Simulation summary

CMoSiV (space group #156)
functional: MACE-MPA-0 (machine-learned potential)
C44: 75.14 GPa
polycrystalline Poisson's ratio ν (Hill average): 0.316
polycrystalline longitudinal elastic wave velocity v_l: 6.500 km s⁻¹
polycrystalline shear wave velocity: 3.374 km s⁻¹
Debye temperature (elastic): 491.6 K

B1 FLi
functional: HSE06@PBE
calculated bandgap: 11.4 eV
experiment: band gap 13.6 eV (direct)

epsilon-H2Hf (space group #139), under biaxial strain of -1.6% in the (001) plane
functional: PET-MAD-S 1.6 (machine-learned potential)
remark: doubtful: it relaxed to a cell whose proportions differ from the given one's by over 8%
atomic volume: 9 Å³/atom
experiment: unstrained H2Hf (I4/mmm): volume 8.77 Å³/atom (diffraction)

alpha-W
functional: PET-OMAD-S (machine-learned potential)
polycrystalline Poisson's ratio ν (Hill average): 0.322
polycrystalline longitudinal elastic wave velocity v_l: 4.829 km s⁻¹
polycrystalline shear wave velocity: 2.473 km s⁻¹
Debye temperature (elastic): 329.4 K
experiment: Poisson's ratio 0.28 (polycrystal, 295 K), longitudinal speed of sound 5.32 km/s (bcc), transverse speed of sound 2890 m/s (298 K, annealed), Debye temperature 310 K (bcc, mean value)

TiAl2Ru3 (space group P4/mmm)
functional: PBEsol
bulk modulus B_0: 224 GPa

IrCuAl2 (space group P4/mmm)
functional: r²SCAN
orientation-averaged ρλ product: 13.11 10⁻¹⁶ Ω m²
ρλ figure of merit for basal-plane transport: 17.46 10⁻¹⁶ Ω m²
ρλ along the c-axis: 8.742 10⁻¹⁶ Ω m²
polycrystalline Poisson's ratio ν (Hill average): 0.289
polycrystalline longitudinal elastic wave velocity v_l: 5.590 km s⁻¹
polycrystalline shear wave velocity: 3.043 km s⁻¹

zinc-blende BP (space group F-43m), -2.4% biaxial strain in the (001) plane
functional: LDA
calculated direct band gap: 3.274 eV
experiment: BP (F-43m): smallest direct gap 4.25 eV (film, photo- and electroreflectance)

B1 PbS, under biaxial strain of +3% in the (001) plane
functional: GW (G₀W₀@PBE)
calculated bandgap: 0.9 eV
experiment: unstrained PbS (Fm-3m): band gap 0.41 eV (bulk)